Calculated properties

Formula & Space group & experiment & Theory & Remark & Volume [Å³/atom] \\
\hline
SrAl$_2$GaSi & I4mm, tetragonal & - & HSE06 hybrid DFT & - & 20.6 \\
CaScAs & P4/nmm, tetragonal & - & r2SCAN meta-GGA & - & 23.4 \\
Al$_5$Si & Cmmm, orthorhombic & - & r2SCAN meta-GGA & - & 15.4 \\
Au$_3$Ge & Pm-3m, cubic & - & vdW-DF3-opt2 & - & 17.9 \\
Ba2PoTe & P4/mmm & - & r2SCAN+D4 & - & 44.9 \\
Hf4CN3 & P4/mmm & - & DFT-LDA & - & 11.3 \\
AuRhO$_2$ & R-3m, rhombohedral & - & PET-OMAD-S (machine-learned potential) & - & 12.4 \\
Au$_3$VTe$_4$ & P-43m, cubic & - & PET-OMAD-S (machine-learned potential) & - & 30.1 \\
MgTiPtZn & F-43m, cubic & - & r2SCAN+SOC & - & 15.5 \\
Mn$_2$CoIn & F-43m, cubic & - & PET-OMat-S (machine-learned potential) & not the ground state & 14.5 \\
gallium(II) sulfide (GaS) & Pnnm, orthorhombic & GaS (P63/mmc): volume 21.57 Å³/atom (diffraction) & DFT-LDA & - & 19.1 \\
ordered Ba$_{0.8}$Ca$_{0.2}$Te & R-3m, rhombohedral & - & DFT (PBEsol) & - & 39.5 \\